DFT results

r²SCAN+rVV10 gives AuCuCs$_{2}$Br$_{6}$ [I4/mmm] a cell volume per atom of 31.4 Å³/atom.
HSEsol predicts that Cs2MgI4 [I4/mmm] has a total magnetic moment per atom of 0.00 μ_B/atom.
r2SCAN gives InPdTa [F$\bar{4}$3m] a cell volume per atom of 19.8 Å³/atom.
r2SCAN predicts that Ba4Ti2O7 [C2/m] (remark: the magnetic order is undecided) has a maximum atomic magnetic moment μ$_{max}$ of 0.09 μB, a saturation magnetic polarisation J$_{s}$ of 0.01 T, a magnitude of the spin polarisation of the Fermi-level density of states of 33 % and an energy advantage of parallel spin alignment over the best alternative arrangement of 4 meV per magnetic atom.
HSE06 gives RuP4 [C2/c] a computed minimum direct band gap of 2.01 eV. Experimentally, RuP4 (r, CdP4 type, P21/c) has a band gap of 0.38 eV (powder, 300 to 500 K, thermal gap, twice the resistivity activation energy, resistivity vs temperature).
r2SCAN predicts that Ac2NiHfO6 [P21/c] has a bulk elastic modulus of 152 GPa.
r²SCANh predicts that silver bismuth sulfide (AgBiS$_{2}$) [R$\bar{3}$m] has an enthalpy of formation of -0.31 eV per atom. In the lab, AgBiS2 (phase not stated) shows a formation enthalpy of -118.6 kJ/mol (298 K, EMF).
r2SCAN gives lead sesquioxide (Pb$_{2}$O$_{3}$) [P6$_{3}$] a mass density of 7.80 g/cm^3, a decomposition energy (negative if stable) of 173 meV atom⁻¹ and an atomization energy per atom of 3.76 eV per atom. Experimentally, Pb2O3 (monoclinic, P21/c) has a density of 10.05 g/cm³.
HSE06 predicts that NiSiAs [P2$_{1}$/c] has a computed band gap of 0.00 eV.
r2SCAN gives BaTe2O7 [P2/c] an elastic shear modulus of 34 GPa and a modulus of elasticity in tension of 86 GPa.
r2SCAN predicts that Ba$_{2}$AgF$_{6}$ [I4/mmm] has an enthalpy of formation of -3.19 eV per atom.
HSE06 predicts that CuLa$_{2}$RbS$_{6}$ [C2/m] has a computed band gap of 2.29 eV.
r²SCAN+rVV10 gives V4O4Cl [Pmmn] a mass density of 4.72 g/cm^3, an atomization energy per atom of 5.84 eV per atom and a Fermi-level density of states of 0.45 per eV per atom.
evGW0 gives zircon (ZrSiO$_{4}$) a computed band gap of 7.65 eV. When it is measured, the band gap is 6.5 eV (body-centred tetragonal, approximate).
r²SCAN+rVV10 predicts that molybdenum trichloride (MoCl$_{3}$) [P6$_{3}$/mcm] has a cell volume per atom of 24.5 Å³/atom. When MoCl3 (C2/c) is measured, the volume is 22.32 Å³/atom (diffraction).
r2SCAN predicts that ZrSc$_{2}$O$_{2}$S$_{2}$ [P6$_{3}$/mmc] has a Fermi-level density of states of 0.065 per eV per atom.
r²SCAN+rVV10 predicts that PdHgRb$_{2}$Cl$_{6}$ [I4/mmm] has a mass density of 4.12 g/cm^3, a decomposition energy (negative if stable) of 21 meV atom⁻¹ and an atomization energy per atom of 2.89 eV per atom.
r²SCANh predicts that beta-NaFeO2-type zinc germanium nitride has a computed band gap of 3.13 eV. Experiment gives it a band gap of 3.3 eV (orthorhombic, direct).
r2SCAN gives Ni$_{2}$SrGe$_{2}$ [I4/mmm] a mass density of 6.52 g/cm^3, a decomposition energy (negative if stable) of -16 meV atom⁻¹, an atomization energy per atom of 4.29 eV per atom and a Fermi-level density of states of 0.59 per eV per atom.
r2SCAN gives PtSc$_{2}$Si$_{2}$ [C2/m] an enthalpy of formation of -1.09 eV per atom.
r2SCAN gives Al$_{3}$CuCo$_{2}$ [P$\bar{3}$m1] a bulk elastic modulus of 159 GPa.
r²SCAN+rVV10 predicts that TlGeTe$_{2}$ [C2/c] has a computed band gap of 0.00 eV.
PBE predicts that wurtzite manganese(II) oxide has a mass density of 4.62 g/cm^3, a decomposition energy (negative if stable) of 38 meV atom⁻¹ and an atomization energy per atom of 4.88 eV per atom. When MnO (Fm-3m) is measured, the density is 5.43 g/cm³ (293 K) and the cohesive energy is 918.8 kJ/mol (atomization enthalpy from thermochemical formation enthalpies).
r²SCAN+rVV10 gives BiMg$_{4}$KSb$_{2}$ [R$\bar{3}$m] an enthalpy of formation of -0.54 eV per atom.